formula; space group; method; remark; calculated VBM–CBM gap [eV]; experiment
CuInSeS; I212121; r2SCANh; -; 0.90; CuInSeS (alloy, I-42d): band gap = 1.2 eV
Bi₁₅Lu₁₆MoO₄₈; R3; HSE06; -; 2.88; -
O₈SnSr₆; Fm-3m; HSE06; -; 3.98; -
Dy2HfO5; P-1; HSE06; 4f levels left out; 5.61; -